First-principles data

L12 Mn3Ge in Pm-3m, +2.4% uniaxial strain along [001] / r²SCAN / density of states within about 0.2 eV of the Fermi level 0.639 states/eV per atom / mean Fermi velocity 2.933 10⁵ m/s / spin polarisation near the Fermi level -38.89 % / largest spin moment on one atom 3.267 μB / energy relative to the unstrained cell 3.483 meV/atom / uniaxial stress, positive in tension 3.469 GPa; vs observed: unstrained Mn3Ge (Pm-3m): ordered moment = 0.87 μB (powder, for Mn, saturation magnetisation per Mn)
AuSn2 in C2/c, #15 / HSE / calculated band gap 0.00 eV; vs observed: AuSn2 (Pbca): band gap = 0 eV (a metal, no gap)
Co2MnPd in P4mm, #99, at p = 3 GPa / GGA-PBEsol / calculated band gap 0.00 eV
As2Mg2Zn in P3m1, #156, (0001) in-plane biaxial strain of -0.75% / PET-MAD-S 1.6 (machine-learned potential) / mean lattice thermal conductivity at 300 K 1.868 W/(m K) / lattice thermal conductivity across the c axis at 300 K 2.229 W/(m K) / lattice thermal conductivity along the c axis at 300 K 1.146 W/(m K) / mean lattice thermal conductivity at 300 K with a single isotope of each element 1.885 W/(m K)
Al4AsInP4 in R3m, #160, +2% [1-100] uniaxial strain / GGA-PBEsol / lowest optical phonon at the zone centre (negative if imaginary) 47.65 cm⁻¹ / mean electronic relative permittivity 9.032 / long-wavelength refractive index (mean over directions) 3.005
CdTe2Zn in Pmm2, #25, (001) in-plane biaxial strain of +2% / r²SCAN / lowest optical phonon at the zone centre (negative if imaginary) 29.20 cm⁻¹
Hg4PbTe5 in Imm2, #44 / r²SCAN+rVV10 / hole mass (harmonic mean over directions) 1.327 m_e
CaO6PbSrZr in R3, #146 / G0W0+BSE / binding energy of the lowest direct exciton 0.527 eV / energy of the lowest bright exciton 3.250 eV / refractive index at 589 nm with excitons 2.305